Simulation summary

At the DFT (r2SCAN) level, SrFeBe2H8 (P-3m1) shows a theoretical band gap of 2.18 eV.
At the DFT (r2SCAN) level, AcIn3 (P63/mmc) shows a theoretical band gap of 0.00 eV.
According to HSEsol, Rb2TlSb3 (R3m) has a theoretical band gap of 0.82 eV.
At the DFT (r2SCAN) level, MnGe (P6₃/mmc) (without spin polarization) shows a theoretical band gap of 0.00 eV. Experimentally, MnGe (P213) has a band gap of 0 eV (a metal, no gap).
According to DFT (r2SCAN), PbF3 (R-3) has a theoretical band gap of 3.84 eV.
At the DFT (r2SCAN) level, Ca4Pt5Au3 (P2/m) shows a theoretical band gap of 0.00 eV.
At the DFT (r2SCAN) level, Sc₂PdAl₃ (R3̄m) shows a theoretical band gap of 0.00 eV.
According to DD-r2SCANH, Be(BF₄)₂ (P4̄) has a theoretical band gap of 15.81 eV.
According to r2SCAN+U, LiHgMoF₆ (P3̄1c) has a theoretical band gap of 1.71 eV.
At the r2SCAN+rVV10 level, LaBiOSe₂ (R3̄m) shows a theoretical band gap of 1.41 eV.
At the hybrid DFT (HSE06) level, LiAgF4 (C2/m) shows a theoretical band gap of 2.91 eV.
At the GW (G₀W₀@r2SCAN) level, LiAl(SO4)2 (P-4) shows a theoretical band gap of 10.04 eV.
At the hybrid DFT (HSE06) level, AuCl (Ibam) shows a theoretical band gap of 2.95 eV.
According to DFT-PBE, TbMg3 (Fm-3m) (remark: 4f levels left out) has a theoretical band gap of 0.00 eV.
At the r2SCAN+rVV10 level, Rb3Mg4Sb5O18 (C2) (no spin) shows a theoretical band gap of 3.18 eV.
According to DFT (r2SCAN), SrGeN₂ (Pna2₁) has a theoretical band gap of 3.14 eV.